First-principles data

With DFT (LDA), we obtain for LiF (Fm-3m) a cell volume per atom of 7.7 Å³/atom. In experiments on it, the volume is 8.17 Å³/atom (diffraction).
With SevenNet-l3i5+D3(BJ) (machine-learned potential), we obtain for K2ClBr (R-3m) a cell volume per atom of 32.9 Å³/atom.
Calculations on CuNaO2 (P4/mmm) with DFT-r2SCAN yield a cell volume per atom of 11.1 Å³/atom. In the lab, CuNaO2 (C2/m) shows a volume of 11.45 Å³/atom (diffraction).
With DFT (LDA), we obtain for Al2YLaO6 (I-42m) ([100] axis strained uniaxially by -3.6%) an electron band mass of 0.63 m_e.
Calculations on NbLi2SbO6 (R-3) with DFT-PBE yield a C13 of 99.98 GPa, a C33 of 257.3 GPa, a C44 of 114.7 GPa, a Hill-averaged Poisson ratio of 0.222, a v_L (polycrystal) of 7.420 km s⁻¹ and a polycrystalline shear wave velocity of 4.438 km s⁻¹.
With DFT-PBE, we obtain for LuLiO2 (I41/amd) a cell volume per atom of 12.2 Å³/atom.
Calculations on AlGa2AsSb2 (P3m1) with HSEsol yield a theoretical energy gap of 0.83 eV.
Calculations on InCuO2 (P3m1) (in the CuGaO2 lattice) with DFT-PBEsol yield an average nearest-neighbor distance of 1.960 Å and a mean In-site bond distance (CN = 4) of 2.079 Å.
With PET-MAD-S 1.6+D3(BJ) (machine-learned potential), we obtain for Al3Ga2InN6 (P3m1) ([0001] axis strained uniaxially by -2%) an E_strain of 4.513 meV per atom and a uniaxial stress (+ tensile, − compressive) of -6.268 GPa.
With PBE+D3, we obtain for Si3CO8 (C2) (-1.5% biaxial strain in the (001) plane) a hole effective mass m_h* harmonically averaged over directions of 2.140 m_e.
Calculations on AgNiY2Mg (Cmmm) with DFT-r2SCAN yield a theoretical energy gap of 0.00 eV.
With DFT-PBE, we obtain for Bi3Se4Br (C2/m) a hole effective mass m_h* harmonically averaged over directions of 0.890 m_e.
With DFT-PBEsol, we obtain for Li5Cl4Br (Immm) ((010) biaxial strain, ε = -1.2%) a largest Br–ligand distance in the first coordination shell of 2.630 Å and an ε_⊥ (normal to the (010) plane) of 0.816 %.
Calculations on Ge4SnC3 (P3m1) ((0001) biaxial strain, ε = +1%) with DFT-PBE yield an ε_⊥ (normal to the (0001) plane) of -0.331 %.
With DFT-PBEsol, we obtain for MnFePtCo5 (Pmmm) (+2% uniaxial strain along [010], other dimensions held) a magnetization M of 1.78 μ_B/atom.
With MACE-MPA-0 (machine-learned potential), we obtain for Ta3NbC4 (Cmmm) (-3% uniaxial strain along [010], other dimensions held) an E_strain of 25.60 meV per atom and a uniaxial stress (+ tensile, − compressive) of -25.59 GPa.
With DFT-PBE, we obtain for tetragonal TiPbO3 ((100) biaxial strain, ε = -1.2%) a wavenumber of the lowest-lying optical phonon at the Brillouin zone centre (negative if imaginary) of 95.38 cm-1, a ⟨ε_∞⟩ of 6.250 and a long-wavelength index of refraction (isotropic average) of 2.500. As measured, unstrained TiPbO3 (P4mm) has an electronic permittivity of 6.25 and a refractive index of 2.668 (ceramic, at 633 nm).
With DFT-PBEsol, we obtain for Bi (P4/nmm) a unit-cell edge length a of 4.529 Å, a cell parameter along the c axis of 3.244 Å, a volumetric mass density of 10.43 g cm⁻³ and an average nearest-neighbor distance of 3.221 Å. When Bi (rhombohedral, R-3m) is measured, the density is 9803 kg/m³.
Calculations on TiO2 (P42/mnm) (on the lattice of SnO2) with WC yield a hole effective mass m_h* harmonically averaged over directions of 2.314 m_e. Experiment gives unstrained TiO2 (anatase, I41/amd) a hole mass of 0.8 m_e.
Calculations on a sheet of GaS (+2.4% biaxial strain in its plane) with DFT-PBE yield an E_strain of 8.888 meV per atom and a mean in-plane 2D stress (positive = tensile) of 2.105 N/m.
Calculations on RhRu3N (Pm-3m) with HSEsol yield a theoretical energy gap of 0.00 eV.
With DFT (LDA), we obtain for Zn2MgS3 (Imm2) a low-frequency dielectric constant of 8.0.
With SevenNet-l3i5 (machine-learned potential), we obtain for TaGaC2 (P63mc) a C44 of 60.58 GPa.
Calculations on AlFeO3 (R32) (at p = 2 GPa) with DFT-PBEsol yield a volume change of -0.934 %.